Calculated properties

compound  space group  case  experiment  theory  volume per atom [Å³ per atom]
rock-salt HfN  -  -  volume 11.53 Å³/atom (diffraction)  rSCAN  11.4
2H-NbSe2  -  +0.5% (0001) biaxial strain  unstrained NbSe2 (P63/mmc): volume 21.44 Å³/atom (diffraction)  PBE+D3(BJ)  20.8
ordered PbZr0.5Ti0.5O3  P4/mmm, No. 123  at 5 GPa, relaxed from the Cmmm structure  -  PBE  13.2
Au2O3  Fdd2  -  volume 12.95 Å³/atom (diffraction)  PET-OMat-S (machine-learned potential)  13.8
C5 Mo6  C2/m, No. 12  +0.8% (001) biaxial strain  -  PET-MAD-S 1.6 (machine-learned potential)  11.5
cubic ScB12  -  -2.25% (110) biaxial strain  unstrained ScB12 (Fm-3m): volume 7.80 Å³/atom (diffraction)  LAK  7.5
La2LuInO6  R3  -  -  PBE  15.7
InBaH3  Pm-3m  -  -  r2SCAN  16.0
Br2 Cl1 Cs1 Pb1  P4/mmm, No. 123  -1.5% uniaxial strain parallel to [100]  -  PET-OMAD-S (machine-learned potential)  38.4
NiCuAl2  Imm2  -  -  PBEsol  12.6
18H-SiC  P3m1  -  SiC (R3m): volume 10.34 Å³/atom (diffraction)  PET-OMat-S (machine-learned potential)  10.5
Cu1 Gd2 O4  I4/mmm, No. 139  -  volume 12.75 Å³/atom (diffraction)  LDA  12.2
Ag1 Y6 Zn1  P-6m2, No. 187  -  -  PBE+SOC  27.4
B1-MoN  -  -  MoN (P63mc): volume 10.01 Å³/atom (diffraction)  PBEsol  9.9
SiO2  C2  -2% uniaxial strain along [010]  unstrained SiO2 (P3121): volume 12.56 Å³/atom (diffraction)  BKS (force field)  17.5
Au1 P1 Sr2  Cmcm, No. 63  -  -  PET-MAD-S 1.6 (machine-learned potential)  31.0